When Nd2ScSi2 in No. 127 is calculated with r2SCAN, the bulk modulus B is 79 GPa. When Ba2ScRuAsO3 in No. 129 is calculated with r2SCAN+rVV10, the bulk modulus B is 100 GPa. We ran r2SCAN on MnPd4In in No. 10 and found that its bulk modulus B is 150 GPa. When silicon ditelluride (SiTe2) in No. 199 is calculated with r2SCAN+rVV10, the bulk modulus B is 11 GPa. We ran r2SCAN+U on orthorhombic YVO3 and found that its bulk modulus B is 198 GPa. When silver chromate (Ag2CrO4) in No. 70 is calculated with r2SCAN, the bulk modulus B is 65 GPa. Measurements on Ag2CrO4 (Pnma) find a bulk modulus of 52 GPa (powder, 295 K, X-ray diffraction in a diamond-anvil cell to 3.5 GPa). When YAl3N4 in No. 26 is calculated with r2SCAN, the bulk modulus B is 179 GPa. We ran r2SCAN+U on BaMn(SO4)2 in No. 150 and found that its bulk modulus B is 32 GPa.